Calculated properties

LaYRu4Si4 (Cmmm)
functional: optB88-vdW
remark: doubtful: it includes the strain energy of another functional's geometry
formation enthalpy: -0.78 eV atom⁻¹

HfZrCSi (P4/mmm)
functional: PET-OMat-S (machine-learned potential)
Voigt–Reuss–Hill shear modulus: 67.71 GPa
Hill-averaged Young's modulus: 176.6 GPa
stiffness matrix element C11: 232.3 GPa
stiffness matrix element C12: 153.4 GPa
stiffness matrix element C13: 65.81 GPa
stiffness matrix element C33: 316.4 GPa

zincblende aluminum phosphide, -1.5% biaxial strain in the (001) plane
functional: GGA-PBEsol
hole conductivity effective mass (directional harmonic mean): 0.347 m_e
elastic strain energy: 3.733 meV per atom
half-trace of the in-plane stress tensor (compression negative): -1.980 GPa

Ca2AsI (R-3m)
functional: GGA-PBEsol
hole conductivity effective mass (directional harmonic mean): 0.545 m_e
Voigt–Reuss–Hill shear modulus: 21.08 GPa
Hill-averaged Young's modulus: 52.38 GPa
stiffness matrix element C11: 69.40 GPa
stiffness matrix element C12: 20.14 GPa
stiffness matrix element C13: 19.22 GPa

elpasolite Cs2NaYF6 (Fm-3m)
functional: GGA-PBEsol
atomic volume: 18.2 A^3/atom

Ba3MgS4 (Pm-3m)
functional: r²SCAN
electron effective mass: 0.23 m_e

rock-salt MgSe (Fm-3m)
functional: GGA-PBEsol
electron effective mass: 0.28 m_e

Ti3NbC4 (Pm-3m)
functional: r²SCAN
remark: doubtful: it includes the strain energy of another functional's geometry
ΔE_mix vs. Fm-3m TiC and Fm-3m NbC: -33.43 meV per atom

Ni2Al3 (P-3m1), on the lattice of Pt2Al3
functional: GGA-PBEsol
resistivity ρ at 300 K: 8.6 uOhm cm

Al2PSb (R3m), on the lattice of Al2PAs
functional: GGA-PBEsol
mean density of states in a window of roughly ±0.2 eV centred on EF: 0.090 states/eV per atom

NaPCO (R3m)
functional: PBE0
calculated lowest direct band-gap energy E_dir: 4.834 eV

rock-salt NaF (Fm-3m), -0.5% biaxial strain in the (001) plane
functional: WC
elastic strain energy: 0.128 meV per atom
half-trace of the in-plane stress tensor (compression negative): -0.615 GPa

cubic lithium iodide
functional: rSCAN
atomic volume: 27.4 A^3/atom
experimental value: volume 27.00 Å³/atom (diffraction)

alpha-titanium (P63/mmc), -1.5% biaxial strain in the (0001) plane
functional: GGA-PBEsol
resistivity ρ at 300 K: 44.8 uOhm cm
experimental value: unstrained Ti (P63/mmc): resistivity 42 μΩ cm (293 K, handbook value)

boron suboxide (R-3m), -2% biaxial strain in the (0001) plane
functional: GGA-PBEsol
strain component in the direction normal to (0001): 0.498 %

D022 TiAl3 (I4/mmm), +1.6% uniaxial strain along [001], other dimensions held
functional: r²SCAN
remark: without LO-TO splitting
highest optical phonon frequency at Γ: 359 cm-1